Al2AsInP2 in P3m1, +4.5% biaxial strain in the (10-10) plane, other dimensions held
functional: hybrid DFT (HSE06)
theoretical smallest direct gap: 1.127 eV

CaGa2NiRh in I-4m2
functional: AM05
volume: 17.0 Å³ per atom

CaMg2P2 in P-3m1
functional: vdW-DF3-opt1
formation energy: -1.04 eV per atom

MgC2 in P42/mnm, +1% biaxial strain in the (001) plane
functional: DFT (PBEsol)
remark: without LO-TO splitting
highest zone-center phonon frequency: 1915 cm⁻¹

AgBaLaS3 in Cmcm, +1.5% uniaxial strain along [001]
functional: DFT (PBEsol)
volume: 25.3 Å³ per atom

LiS2Sc in R3m
functional: DD-PBE0+SOC
theoretical smallest direct gap: 3.806 eV

SiSn9 in I-4
functional: DFT (r2SCAN)
remark: doubtful: two programs disagree under PBEsol
density: 5.428 g/cm³

As2BaMg2O8 in R-3
functional: DD-r2SCANH
theoretical smallest direct gap: 7.713 eV

Cd4SSeTe3Zn in Cm
functional: DFT (r2SCAN)
volume: 30.2 Å³ per atom

Al2BiGa3P4 in R3m
functional: MACE-MPA-0 (machine-learned potential)
shear modulus (Hill average): 28.16 GPa
Young's modulus (Hill average): 74.42 GPa
elastic constant C11: 111.9 GPa
elastic constant C12: 49.56 GPa
elastic constant C13: 44.19 GPa
elastic constant C33: 126.0 GPa

O2Ti3VZr2 in Imm2, -3.6% uniaxial strain along [010]
functional: DFT (r2SCAN)
lattice constant a: 4.652 Å
lattice constant b: 5.751 Å
lattice constant c: 8.425 Å
density: 6.026 g/cm³
mean distance to the nearest neighbour: 2.125 Å
shortest distance from Zr to its first shell of neighbours: 2.326 Å

C4Si3Ti in R3m
functional: AM05
hole mass (harmonic mean over directions): 0.740 m_e

L12 Fe3Pt, +3% biaxial strain in the (111) plane, other dimensions held
functional: r2SCAN+SOC
density of states within about 0.2 eV of the Fermi level: 0.789 states/eV per atom
largest spin moment on one atom: 3.130 μB
largest orbital moment on one atom, in size: 0.085 μB
observed: unstrained Fe3Pt (ordered fcc, Pm-3m): ordered moment = 2.7 μB (for Fe)

Mg2PbZnSe4 in I-42m
functional: DFT (r2SCAN)
lowest optical phonon at the zone centre (negative if imaginary): 53.68 cm⁻¹

rhombohedral tungsten(IV) sulfide, +4.5% shear strain between [11-20] and [0001]
functional: HSE06+D3
remark: without LO-TO splitting
highest zone-center phonon frequency: 457 cm⁻¹
observed: WS2 (P63/mmc): highest zone-centre phonon = 438 cm⁻¹ (at 300 K, by infrared reflectance, on a pressed pellet)

IrTi5 in Cmmm
functional: hybrid DFT (HSE06)
lowest optical phonon at the zone centre (negative if imaginary): -277.6 cm⁻¹

BFS in Amm2
functional: mBEEF
theoretical band gap: 3.33 eV

HgMn3STe3 in Amm2, on the lattice of HgZn3STe3
functional: MACE-MPA-0 (machine-learned potential)
remark: without LO-TO splitting
highest zone-center phonon frequency: 310 cm⁻¹

chalcopyrite-type zinc tin diphosphide, +1.6% uniaxial strain along [001], other dimensions held
functional: DFT (PBEsol)
theoretical band gap: 0.68 eV
observed: ZnSnP2 (chalcopyrite, I-42d): band gap = 1.45 eV (300 K, direct, undoped)

Al2BGa2Sb5 in R3m
functional: DFT-LDA
density of states within about 0.2 eV of the Fermi level: 0.035 states/eV per atom

Cs3KSe2 in P-4m2
functional: DFT (r2SCAN)
remark: without LO-TO splitting
highest zone-center phonon frequency: 107 cm⁻¹

AsIn6N2P3 in P3m1
functional: DFT (PBEsol)
remark: without LO-TO splitting
highest zone-center phonon frequency: 507 cm⁻¹

Li2NbO6Ta in R3
functional: PET-OMAD-S (machine-learned potential)
shear modulus (Hill average): 77.57 GPa
Young's modulus (Hill average): 191.3 GPa
highest zone-centre vibration of the computed cell: 877.6 cm⁻¹
energy of mixing from LiNbO3 and LiTaO3 in the R3c structure: 2.098 meV/atom
Poisson's ratio (Hill average): 0.233
longitudinal speed of sound in a polycrystal: 6.062 km/s

C3Cd2N6Zn in C2/m
functional: vdW-DF-cx
remark: doubtful: it includes the strain energy of another functional's geometry
energy of mixing from CdCN2 and ZnCN2 in the R-3m structure: 7.456 meV/atom